Computed values

We ran GGA-PBE on Gd2NiCu3 (No. 26) and found that its formation energy from the elements is -0.28 eV/atom.
When ReO(PO4) (No. 2) is calculated with r²SCAN, the formation energy from the elements is -1.98 eV/atom.
We ran r²SCAN on KNi2Te2 (No. 139) and found that its formation energy from the elements is -0.47 eV/atom.
When Lu2InF7 (No. 35) is calculated with HSE, the formation energy from the elements is -3.73 eV/atom.
We ran r²SCAN on Pt3Ga (I-4) and found that its formation energy from the elements is -0.33 eV/atom. Experimentally, Pt3Ga (Pm-3m) has a formation enthalpy of -165 kJ/mol (powder, direct synthesis calorimetry at 1373 K).
When MgCo2MnO4 (No. 3) is calculated with r2SCAN+U, the formation energy from the elements is -1.86 eV/atom.
When RbMnF6 (P-1) is calculated with r²SCAN, the formation energy from the elements is -2.52 eV/atom.
We ran r²SCAN on Fe3BO6 (Pnma) and found that its formation energy from the elements is -1.90 eV/atom.